## NaBiSSe [R3m, No. 160]
revPBE results
calculated widest gap near the Fermi level: 1.416 eV
calculated gap between filled and empty levels: 1.416 eV

## InGa3Se3S [P3m1, No. 156], substitutional Cl impurity at the Se site (Cl(Se)) (site 1 of 3), 1 of 12 replaced
PBE+D3 results
remark: doubtful: the moment doesn't fit the electron count, so bands are partly filled on this k-mesh
calculated widest gap near the Fermi level: 0.508 eV
calculated gap between filled and empty levels: 0.000 eV

## lithium yttrium sulfide LiYS2 [R-3m, No. 166], neutral missing S atom (v(S)), supercell size: 28 atoms
PW91 results
calculated widest gap near the Fermi level: 1.941 eV
calculated gap between filled and empty levels: 0.017 eV

## epsilon-InSe [P-6m2, No. 187]
vdW-DF-C09 results
calculated widest gap near the Fermi level: 0.224 eV
calculated gap between filled and empty levels: 0.224 eV
measured: band gap = 1.31 eV (4 K, near-band-edge photoluminescence peak)